DFT results

[r²SCAN] rhombohedral Ta(TeO₃)₂Cl [R3̄m, no. 166]: optical permittivity ε_opt = 4.49
[r²SCAN] Th4(B12O20)(PO4)4 [P-1]: optical permittivity ε_opt = 2.59, lowest Γ-point optical vibrational wavenumber = 18 cm^-1, maximum zone-center phonon frequency with LO-TO splitting = 1595 cm^-1
[r²SCAN] orthorhombic LiBaCl₃ [Cmcm, no. 63]: optical permittivity ε_opt = 2.99, lowest Γ-point optical vibrational wavenumber = -116 cm^-1, maximum zone-center phonon frequency with LO-TO splitting = 347 cm^-1
[r²SCAN] Sc2WO6 [Pbcn]: optical permittivity ε_opt = 5.05, lowest Γ-point optical vibrational wavenumber = 55 cm^-1, maximum zone-center phonon frequency with LO-TO splitting = 854 cm^-1, mean polar phonon frequency = 178 cm^-1
[r²SCAN] tetragonal AgGaGeSe₄ [I4̄, no. 82]: optical permittivity ε_opt = 7.59, lowest Γ-point optical vibrational wavenumber = 53 cm^-1, maximum zone-center phonon frequency with LO-TO splitting = 311 cm^-1
[r²SCAN] cubic LiRaCl₃ [Pm3̄m, no. 221]: optical permittivity ε_opt = 3.17, lowest Γ-point optical vibrational wavenumber = 59 cm^-1, maximum zone-center phonon frequency with LO-TO splitting = 342 cm^-1, mean polar phonon frequency = 63 cm^-1
[r²SCAN] orthorhombic TeO₂ [Pnma, no. 62]: optical permittivity ε_opt = 5.25; vs observed: TeO2 (alpha, tetragonal paratellurite, P41212): electronic permittivity = 5.38 (single crystal, along c, 300 K, FT-IR reflectance)
[r²SCAN] KNi2S3 [P-3m1]: optical permittivity ε_opt = 10.61, lowest Γ-point optical vibrational wavenumber = 58 cm^-1, maximum zone-center phonon frequency with LO-TO splitting = 387 cm^-1